DFT results

Within HSE06+D3(BJ), WSTe (R3m) (at 1.5 GPa) is found to have a theoretical lowest direct band-gap energy E_dir of 2.021 eV.
Within DFT-r2SCAN, ordered AlP₀.₅As₀.₂₅Sb₀.₂₅ (Pmm2) is found to have a theoretical lowest direct band-gap energy E_dir of 1.016 eV.
Within DFT-HSE06, Mg2ZnCdTe4 (Pm) (+1.2% biaxial strain in the (001) plane) is found to have a theoretical lowest direct band-gap energy E_dir of 2.284 eV.
BiInSb₂Se₆ (Cm) was studied in rVV10, where its theoretical lowest direct band-gap energy E_dir equals 0.500 eV.
ScGe₂NbO₈ (I-4m2) (lattice parameters set to YGe₂NbO₈ values) was studied in DD-RSH-CAM, where its theoretical lowest direct band-gap energy E_dir equals 5.889 eV.
Cs2KZrOCl5 (I4mm) was studied in evGW0@PBEsol, where its theoretical lowest direct band-gap energy E_dir equals 7.000 eV.
Within DD-RSH-CAM, Cs₄AuCuAs₂ (C2/m) is found to have a theoretical lowest direct band-gap energy E_dir of 2.126 eV.
K₂ZnZrS₄ (P2/m) was studied in DFT-HSE06, where its theoretical lowest direct band-gap energy E_dir equals 1.781 eV.
Sr2Zn3CdO6 (C2) was studied in DFT-r2SCAN, where its theoretical lowest direct band-gap energy E_dir equals 1.442 eV.
Measurements on unstrained CdSe (zincblende, F-43m) find a band gap of 1.7 eV (300 K). zinc-blende CdSe ([110] axis strained uniaxially by +2%) was studied in DFT-HSE06, where its theoretical lowest direct band-gap energy E_dir equals 1.442 eV.
Within r2SCAN+SOC, K2AcSbSe4 (P2/m) is found to have a theoretical lowest direct band-gap energy E_dir of 1.652 eV.
Within rMS-RPBEl, ordered Mg₀.₂₅Cd₀.₇₅Se₀.₂₅Te₀.₇₅ (P3m1) (+1.5% axial strain along [11-20] at fixed cross-section) is found to have a theoretical lowest direct band-gap energy E_dir of 0.829 eV.
Within mBEEF, HgZn4Se2Te3 (R3m) is found to have a theoretical lowest direct band-gap energy E_dir of 0.211 eV.
Ga₃P₂As (I-4m2) (-2% biaxial strain parallel to (001)) was studied in DD-r2SCANH, where its theoretical lowest direct band-gap energy E_dir equals 2.323 eV.
Within DFT-r2SCAN, delafossite LaCuO₂ (R-3m) (-2.4% biaxial strain parallel to (0001)) is found to have a theoretical lowest direct band-gap energy E_dir of 2.910 eV.
ordered In₀.₂₅Al₀.₇₅As₀.₅Sb₀.₅ (R3m) was studied in DFT-r2SCAN, where its theoretical lowest direct band-gap energy E_dir equals 0.824 eV.
Na₂ZnGeTe₄ (I-4) was studied in DFT-HSE06, where its theoretical lowest direct band-gap energy E_dir equals 2.079 eV and its directionally averaged hole effective mass (harmonic mean) equals 0.423 m₀.
Experimentally, unstrained ThNF (R-3m) has a band gap of 3.0 eV (approximate experimental value). ThNF (R-3m) (+1.5% biaxial strain parallel to (0001)) was studied in DD-RSH-CAM, where its theoretical lowest direct band-gap energy E_dir equals 4.261 eV.
LuSH (P-6m2) (lattice parameters set to YSH values) was studied in DFT-HSE06, where its theoretical lowest direct band-gap energy E_dir equals 3.101 eV.
NaBaScWO₆ (F-43m) was studied in TPSS, where its theoretical lowest direct band-gap energy E_dir equals 2.469 eV.
Within MVS, ordered CdS₀.₆Se₀.₄ (I-4m2) (+2% axial strain along [001] at fixed cross-section) is found to have a theoretical lowest direct band-gap energy E_dir of 1.874 eV.
Within DFT-r2SCAN, Ga₂Al₅N₇ (R3m) is found to have a theoretical lowest direct band-gap energy E_dir of 3.314 eV.
Within DD-RSH-CAM, ordered CdS₀.₅Se₀.₂₅Te₀.₂₅ (I-4) is found to have a theoretical lowest direct band-gap energy E_dir of 1.976 eV.
In the lab, SnCl2 (Pnma) shows a band gap of 3.9 eV (300 K, diffuse reflectance). Within LAK, SnCl₂ (C2/m) is found to have a theoretical lowest direct band-gap energy E_dir of 2.899 eV.
Ba4Te3O (Pm-3m) was studied in GW (G0W0@HSE06), where its theoretical lowest direct band-gap energy E_dir equals 1.726 eV.
Within DFT-HSE06, Cs2NaGaBr6 (Fm-3m) is found to have a theoretical lowest direct band-gap energy E_dir of 2.720 eV.
Within DFT-HSE06, Zn₂NF (I4₁/amd) is found to have a theoretical lowest direct band-gap energy E_dir of 1.852 eV.
hexagonal WSi₂ (P6₂22) ([11-20] axis strained uniaxially by +0.8%) was studied in M06-HF, where its theoretical lowest direct band-gap energy E_dir equals 5.841 eV.
Within vdW-DF3-opt2, LiSb₃O₄Cl₂ (Amm2) (+3% biaxial strain parallel to (100)) is found to have a theoretical lowest direct band-gap energy E_dir of 2.504 eV.
Within DFT-HSE06, RbPtO6I (P312) (-0.8% biaxial strain in the (11-20) plane) is found to have a theoretical lowest direct band-gap energy E_dir of 3.867 eV.
NaNCO (R-3) (at a pressure of 4 GPa) was studied in DFT-HSE06, where its theoretical lowest direct band-gap energy E_dir equals 6.307 eV.
Measurements on unstrained KGaSnS4 (cubic, Pa-3) find a band gap of 2.1 eV. KGaSnS₄ (I-4) (+0.75% biaxial strain parallel to (001)) was studied in DFT-PBEsol, where its theoretical lowest direct band-gap energy E_dir equals 2.400 eV.